Simulation summary

We ran MS1 on AsBi3NbTa3 [Cm] and found that its theoretical energy gap is 0.00 eV. We ran GFN1-xTB (tight binding) on white tin (Sn) and found that its softest optical mode frequency at q = 0 (negative if unstable) is -56.25 cm^-1. When Ba3NiO4 [R-3c] (-1.2% strain applied along the [11-20] axis) is calculated with DFT-HSE06, the mean atomic volume is 18.4 Å^3/atom. When Ag2Al3CuS6 [C2] is calculated with DFT (LDA) (remark: doubtful: it includes the strain energy of another functional's geometry), the formation energy is -0.82 eV/atom. We ran TPSS on CaMg3O4 [Pmmm] and found that its theoretical energy gap is 4.32 eV. When W [Pm-3n] (+2.4% biaxial strain in the (110) plane) is calculated with rMS-RPBEl, the density of states within about 0.2 eV of the Fermi energy is 0.322 states/eV per atom. We ran PBE0 on Sc2InN3 [P-3m1] (-3.6% biaxial strain in the (0001) plane, other dimensions held) and found that its theoretical lowest direct band-gap energy E_dir is 3.833 eV. We ran DFT-r2SCAN on CaInNSr2 [P4/mmm] and found that its softest optical mode frequency at q = 0 (negative if unstable) is 75.34 cm^-1, its basal-plane ρ_e-ph at 300 K is 80.00 micro-ohm cm, its phonon-induced electrical resistivity in the c direction at 300 K is 64.06 micro-ohm cm, its λ_ep is 0.474 and its mean free path l_e of conduction electrons at 300 K is 3.568 nm. When In3AlAs2Sb2 [P3m1] is calculated with PET-OMAD-S (machine-learned potential), the softest optical mode frequency at q = 0 (negative if unstable) is 28.14 cm^-1. When brookite (O2Ti) (+1.6% strain applied along the [001] axis) is calculated with DFT-r2SCAN, the mean atomic volume is 10.8 Å^3/atom. Experimentally, unstrained O2Ti (Pbca) has a volume of 10.72 Å³/atom (diffraction). When Au2LaP2Sr [P-3m1] (-3.6% strain applied along the [11-20] axis) is calculated with DFT-PBEsol (remark: without LO-TO splitting), the highest Γ-point phonon frequency is 282 cm^-1. We ran MVS on HfO4Sn [Cmmm] ((001) biaxial strain, ε = -3%) and found that its theoretical energy gap is 3.60 eV. When ScRhCu2 [P4/mmm] is calculated with DFT-PBEsol, the Debye temperature from elastic wave velocities is 392.5 K. When Ce2O2Se [P-3m1] (in the Ce2O2S lattice) is calculated with DFT-PBEsol, the softest optical mode frequency at q = 0 (negative if unstable) is 118.3 cm^-1. We ran r²SCAN+D3(BJ) on CaSbSn2 [P4/mmm] (under biaxial strain of -4.5% in the (001) plane, other dimensions fixed) (remark: doubtful) and found that its average electron speed at the Fermi level is 8.418 10⁵ m/s and its strain energy is 48.99 meV atom⁻¹. We ran DFT-HSE06 on In2Mg2Sr [I4/mmm] and found that its softest optical mode frequency at q = 0 (negative if unstable) is 53.51 cm^-1. We ran DFT-PBEsol on ordered Hg0.25Mg0.75Te0.5Se0.5 [Cmm2] and found that its electron effective mass is 0.12 m₀. When BaO3Si [P2_12_12_1] is calculated with DFT-HSE06, the theoretical energy gap is 6.35 eV. When ordered Ga0.2Al0.8P0.4As0.6 [R3m] is calculated with GW (G0W0@HSE06), the theoretical lowest direct band-gap energy E_dir is 2.847 eV. We ran DFT-r2SCAN on CoNi3Pd2 [P2/m] and found that its density of states within about 0.2 eV of the Fermi energy is 0.901 states/eV per atom, its degree of spin polarisation around E_F is -68.57 % and its maximum atom-resolved spin moment is 2.054 μ_B. We ran r²SCAN0 on BN6Sc5 [P2/m] and found that its theoretical lowest direct band-gap energy E_dir is 2.131 eV. We ran DFT (LDA) on AlBiSZn [R3m] (remark: doubtful: it includes the strain energy of another functional's geometry) and found that its formation energy is -0.29 eV/atom. When AsAuO2Ti4 [P-6m2] is calculated with DFT-PBEsol, the C33 is 312.3 GPa, the C44 is 108.1 GPa, the VRH Poisson's ratio is 0.292, the longitudinal wave speed c_L in a polycrystal is 6.126 km s⁻¹, the polycrystalline shear wave velocity is 3.318 km s⁻¹ and the Debye temperature from elastic wave velocities is 469.7 K. When NbSSe3W [P3m1] ((0001) biaxial strain, ε = -0.8%) is calculated with GFN1-xTB (tight binding) (remark: doubtful: it relaxed to a cell whose proportions differ from the given one's by over 8%), the density of states within about 0.2 eV of the Fermi energy is 0.799 states/eV per atom, the strain energy is 1.162 meV atom⁻¹ and the direction-averaged in-plane stress σ_ip (positive for tension) is -1.324 GPa.